[PBEsol] CaBe2Ge2 (P4/nmm): atomic volume = 15.7 Å3/atom; vs experiment: volume 16.03 Å³/atom (diffraction)
[PBE] In3AlP4 (Cm): atomic volume = 24.9 Å3/atom
[AM05] In5GaSb5As (Cm): atomic volume = 33.2 Å3/atom
[PBEsol] Pb2HfTiO6 (P4mm): atomic volume = 13.3 Å3/atom
[SevenNet-l3i5 (machine-learned potential)] Cu3Au-type VPt3: atomic volume = 15.1 Å3/atom; vs experiment: volume 14.59 Å³/atom (diffraction)
[PET-OMat-S (machine-learned potential)] SiC (Iba2): atomic volume = 10.1 Å3/atom; vs experiment: SiC (R3m): volume 10.36 Å³/atom (diffraction)
[PBE] CdAl5 (P2/m): atomic volume = 17.8 Å3/atom
[SevenNet-l3i5 (machine-learned potential)] MnP-type WP: atomic volume = 14.7 Å3/atom; vs experiment: volume 14.39 Å³/atom (diffraction)
[PET-OMat-S (machine-learned potential)] C11b Cr2Al (I4/mmm): atomic volume = 12.9 Å3/atom
[PET-MAD-S 1.6 (machine-learned potential)] Li4AgCl5 (I4/mmm): atomic volume = 18.3 Å3/atom
[PET-OMat-S (machine-learned potential)] In3GaTe4 (I-42m): atomic volume = 32.6 Å3/atom
[PBE] Li2O (Fm-3m): atomic volume = 8.2 Å3/atom; vs experiment: volume 8.26 Å³/atom (diffraction)